Calculations on ZrO₂ (polar orthorhombic, Pca2_1) co-doped with Al on 6.25% and Si on 3.12% of cation sites, with charge-compensating vacancies on 1.56% of the O sublattice (cell and ions relaxed to zero stress, single Zr₂₉Al₂SiO₆₃ SQS cell) with PBEsol (remark: not checked against measurements; the polar phase is strongly distorted) yield a lattice constant a of 5.243 Å, a lattice constant b of 5.007 Å and a lattice constant c of 5.048 Å.
Calculations on wurtzite GaN with La on 33.3% of the cation sites (stress-free, one quasi-random Ga32La16N48 cell) with HSE06 (remark: not checked against measurements) yield a lattice constant a of 3.449 Å and a lattice constant c of 5.514 Å.
With PBEsol, we obtain for NaCl-type BeO (stress-free, space group Fm-3m, pseudocubic axes a ≤ b ≤ c) (remark: the rock-salt cell is probably only metastable) a lattice constant a of 3.624 Å, a lattice constant b of 3.624 Å, a lattice constant c of 3.624 Å and a volume per formula unit of 11.89 Å³.
Calculations on YHg (space group Pm-3m) with r²SCAN yield a lattice constant a of 3.705 Å. When it is measured, a = 3.677 Å (CsCl type).
With r²SCAN+rVV10, we obtain for vacancy-compensated La-doped Pca2₁ Hf₀.₅Zr₀.₅O₂, La on 6.25% of cation sites and vacancies on 1.56% of O sites (cell and ions relaxed to zero stress, single Hf₁₅Zr₁₅La₂O₆₃ SQS cell) (remark: not checked against measurements) a lattice constant a of 5.281 Å, a lattice constant b of 5.066 Å and a lattice constant c of 5.108 Å.
Calculations on SiSrZn (space group P6₃/mmc, No. 194) with r²SCAN yield a lattice constant a of 4.272 Å and a lattice constant c of 9.043 Å. Experimentally, it has a = 4.3, c = 9.02 Å (Ni2In type, X-ray diffraction).
Calculations on L12 Al₃Li with RPBE yield a lattice constant a of 4.055 Å. Measurements on it find a = 4.01 Å (δ' (L12)).
With PBEsol, we obtain for Gd-doped layered hexagonal Al₀.₆₇Sc₀.₃₃N (12.5% of cation sites, layers held flat) (cell and ions relaxed to zero stress, single Al₂₆Sc₁₆Gd₆N₄₈ SQS cell) (remark: not checked against measurements) a lattice constant a of 3.520 Å and a lattice constant c of 4.431 Å.
Calculations on Lu-doped layered hexagonal AlN (25% of cation sites, layers held flat) (cell and ions relaxed to zero stress, single Al₃₆Lu₁₂N₄₈ SQS cell) with r²SCAN (remark: not checked against measurements) yield a lattice constant a of 3.437 Å and a lattice constant c of 4.388 Å.
Calculations on Ni (space group Fm3̄m, No. 225) with r²SCAN yield a lattice constant a of 3.476 Å. Experiment gives Ni (Fm-3m) a = 3.52 Å.
With r²SCAN, we obtain for CaCuIn2 (space group Cmcm) (axes a < c < b) a lattice constant a of 4.423 Å, a lattice constant b of 10.762 Å and a lattice constant c of 7.437 Å. When it is measured, a = 4.442, b = 10.68, c = 7.449 Å (diffraction, on the paper's own axes).
With PBEsol, we obtain for rutile-phase TiO₂ ((110) film strained 25% of the way to the lattice of SnO2, space group Ima2, the ideal rutile cell's axes a ≤ b) (remark: not checked against measurements) a lattice constant a of 4.595 Å, a lattice constant b of 4.595 Å, a lattice constant c of 3.007 Å, a volume per formula unit of 31.75 Å³ and a largest deviation of a cell angle from 90° of 1.0 degrees.